DFT results

[r2SCAN] Gd₂Ti₂O₇ in Fd3̄m: V/N = 12.0 Å³ per atom
[HSE06 with spin-orbit coupling where it matters, at 300 K] Ag₂HgSnSe₂S₂ in C2: valence-band DOS effective mass md* from HSE06 = 0.81 m0
[HSE06] Mg₅ZnN₄ in Pmmn: magnetic moment = 0.00 μ_B/atom
[r2SCAN] Ti₃Cu₄Al₂ in P3̄m1: shear modulus G = 65 GPa, Young's modulus of elasticity = 168 GPa
[r2SCAN] Sc2IrGa in Fm-3m: E_f = -0.86 eV/atom
[r²SCAN+U+rVV10] Ni2GeO4 in Fd-3m, (100) surface: E_surf = 1.95 J m-2
[HSE06] CsCuSe2 in P21/c: computed bandgap energy = 1.43 eV
[HSE06+D3] Cd₅TeS₄ in I4̄m2: computed bandgap energy = 1.44 eV; vs measured: CdS0.8Te0.2 (alloy, wurtzite, P63mc): optical gap = 2.0 eV (film, direct allowed transition, optical transmission)
[HSE06] scheelite-type CaMoO₄: computed smallest valence-to-conduction band separation at the same k-point = 4.89 eV; vs measured: band gap = 4.5 eV (tetragonal scheelite, single crystal, optical absorption)
[r2SCAN] DyMg5Bi4 in P-3m1: V/N = 28.5 Å³ per atom
[r2SCAN] Tb₂IrZn in P2₁/m: shear modulus G = 24 GPa, Young's modulus of elasticity = 66 GPa
[r2SCAN] CaNb₂O₄ in Pbcm: shear modulus G = 88 GPa, Young's modulus of elasticity = 224 GPa
[B3LYP] CaAl₂O₄ in P2₁/m: computed smallest valence-to-conduction band separation at the same k-point = 7.16 eV, theoretical density = 3.57 g/cm^3, decomposition energy ΔEd (compound minus competing phases) = 75 meV/atom; vs measured: CaAl2O4 (P21/c): density = 2.98 g/cm³ (printed as relative density)
[r2SCAN] PdPt₄ in I4/m: theoretical density = 19.37 g/cm^3, decomposition energy ΔEd (compound minus competing phases) = 3 meV/atom, cohesion energy = 5.39 eV/atom, electronic DOS g(EF) = 1.73 per eV per atom
[r²SCAN+rVV10] Al₅S₈ in F4̄3m: theoretical density = 2.72 g/cm^3, decomposition energy ΔEd (compound minus competing phases) = 72 meV/atom, cohesion energy = 4.47 eV/atom, electronic DOS g(EF) = 0.38 per eV per atom
[HSE06] YAl7N8 in Cm: V/N = 11.2 Å³ per atom
[r2SCAN] ScZr3N4 in R-3m, (01-18) surface: workfunction = 2.08 eV
[r²SCAN+U] CrMoO4 in C2/m: E_f = -2.10 eV/atom
[r²SCAN's harmonic phonons, and in part a learned potential's expansion of a structure that it relaxed and DFT didn't] MgZn₃Te₄ in I4̄2m: band gap shift due to zero-point motion, with phonons from r2SCAN = -66 meV, band gap renormalization at 300 K relative to the static lattice (r2SCAN phonons) = -179 meV, temperature coefficient of the bandgap dE_g/dT around 300 K using r2SCAN phonons = -0.509 meV/K
[r2SCAN] VIrBe4 in F-43m, (311) surface: E_surf = 2.78 J m-2
[PBEsol] ZnAlPS in R3m: compression modulus = 81 GPa
[HSE06] Cd₂Zn₂Te₃Se in C2, temperature: 300: HSE06 κph(300 K) along the crystallographic c axis from the Peierls–Boltzmann equation = 5.50 W m⁻¹ K⁻¹
[r²SCAN+rVV10] AgAlSeS in I2₁2₁2₁: V/N = 22.5 Å³ per atom
[r2SCAN] Li₃YMg₄ in P4/mmm, (1 0 0) slab: E_surf = 0.83 J m-2
[HSE06] Mg₃Ta₆O₁₁ in P3̄m1: computed bandgap energy = 1.34 eV
[AMSET (on HSE06's bands)] BiSbS₃ in Pnma, wavelength: 980, thickness: 1500, diameter: 30, bias: 3, gap: HSE06, bands: hse06, hole mobility: 5.2 (remark: with an input set by hand): photodiode electron mobility μn = 53.1 cm² V⁻¹ s⁻¹
[HSE06] PdS in P42/mmc: computed smallest valence-to-conduction band separation at the same k-point = 1.06 eV, computed Eg (with SOC) = 0.99 eV; vs measured: PdS (P42/m): band gap = 1.6 eV
[r2SCAN] Hf2TcAl in P4/mmm: E_f = -0.55 eV/atom
[r2SCAN] MoCr₄ in I4/m: theoretical density = 7.49 g/cm^3, decomposition energy ΔEd (compound minus competing phases) = 97 meV/atom, cohesion energy = 3.82 eV/atom, electronic DOS g(EF) = 0.22 per eV per atom
[r2SCAN] SmTh₃Sn₁₂ in P4/mmm: bandwidth of hyperbolic dispersion = 0.00 eV, chroma C* = 2, CIELAB L* = 85.9, CIELAB red–green component = 0.00, colour coordinate b* = 2, lowest of the three principal plasma energies = 6.06 eV
[r2SCAN] YHf₂N₃ in P6₃mc: magnetic moment = 0.00 μ_B/atom
[r2SCAN] Mn₃FeGe₂ in Amm2, (1 0 1) slab: E_surf = 1.16 J m-2